Computed values

| compound | space group | system | functional | remark | magnetic moment [μB per atom] | experiment |
|---|---|---|---|---|---|---|
| ordered MnPSe0.5S2.5 | - | 2D sheet | DFT (PBEsol) | not the ground state; doubtful | 1.0 | - |
| CrIBr2 | - | sheet | DFT (PBEsol) | - | 0.8 | - |
| (0001) α-cobalt metal surface | P63/mmc | 15.8 Å thick | DFT (PBEsol) | - | 1.6 | - |
| (10-10) CoPd surface | R-3m | 6.1 Å thick | DFT (PBEsol) | - | 1.1 | - |
| (100) CaMnSn surface | P4/nmm | 6.7 Å thick | DFT (PBEsol) | not the ground state | 1.2 | - |
| Fe2CoNi | Imm2 | (100) surface, 6.2 Å film | DFT-LDA | - | 2.0 | - |
| FeCo2 | P-3m1 | - | revPBE | - | 1.9 | - |
| VFeCoSi | F-43m | - | DFT (PBE) | - | 0.5 | VFeCoSi (alloy, Fm-3m): saturation moment per atom 0.525 μB (film, 10 K, saturation magnetisation) |
| (110) Heusler Ru2FeSi surface | - | 6.3 Å thick | DFT (r2SCAN) | - | 1.1 | - |
| NiAs-type chromium monoantimonide | - | - | DFT (PBE) | doubtful: a reported test of magnetic order or of stability may not show what is said of it | 1.4 | - |
| RbZrFeAs2 | I-4m2 | - | WC | - | 0.6 | - |
| Sr2ZrRuO6 | I4/m | - | DFT (PBE) | - | 0.2 | - |
| (110) Fe3Ni2 surface | C2/m | 3.8 Å thick | DFT (PBEsol) | - | 2.0 | - |
| (110) Fe2PtNi surface | Pmmm | 4.2 Å thick | DFT-LDA | - | 1.7 | - |
| ordered Sn0.5Si0.5CrSe3 | - | 2D sheet | hybrid DFT (HSE06) | - | 0.6 | - |
| (11-20) TaVN2 surface | P-6m2 | 8.5 Å thick | DFT (r2SCAN) | - | 0.2 | - |
| Fe4Co | I4/mmm | - | AM05 | - | 2.3 | - |
| corundum V2O3 | R-3c | (0001) surface, 7.1 Å film | RPBE | - | 0.7 | - |
| FeNi2C | Cc | - | DFT (PBEsol) | - | 0.6 | - |
| (110) L10 CoPt surface | P4/mmm | 5.6 Å thick | DFT (PBE) | - | 1.2 | - |
| FeSb2 | Pnnm | (001) surface, 6.6 Å film | DFT (PBE) | - | 0.5 | - |
| manganese monophosphide | - | (100) slab, ~10 Å thick | DFT (PBEsol) | - | 0.8 | - |
| (0001) hcp nickel surface | - | 22.1 Å thick | DFT (PBEsol) | - | 0.7 | - |
| (110) CoCuAl surface | F-43m | 7.7 Å thick | DFT (PBEsol) | - | 0.5 | - |
| (11-20) iron palladium surface | R-3m | 8.0 Å thick | DFT (PBEsol) | - | 1.6 | - |
| TiRu2GeO8 | Immm | - | DFT (r2SCAN) | - | 0.3 | - |
| (001) NiCu surface | P4/nmm | 14.1 Å thick | WC | - | 0.2 | - |
| ordered Ta0.8Nb0.2C | - | (100) slab, thickness ≈ 9 Å, indexed as {211} in the underlying cubic cell, Ti substituted for the outermost Ta | DFT (PBE) | - | 0.1 | - |
| CoAg | P-6m2 | (11-20) surface, 6.6 Å film | optB88-vdW | - | 0.8 | - |
| (0001) CoNi2 surface | P-3m1 | 12.0 Å thick | DFT (PBEsol) | - | 1.0 | - |
| ZrCoH3 | Cmcm | - | DFT (PBE) | - | 0.2 | - |
| (110) CoNiAl2 surface | P4/mmm | 8.2 Å thick | DFT (PBE) | - | 0.1 | - |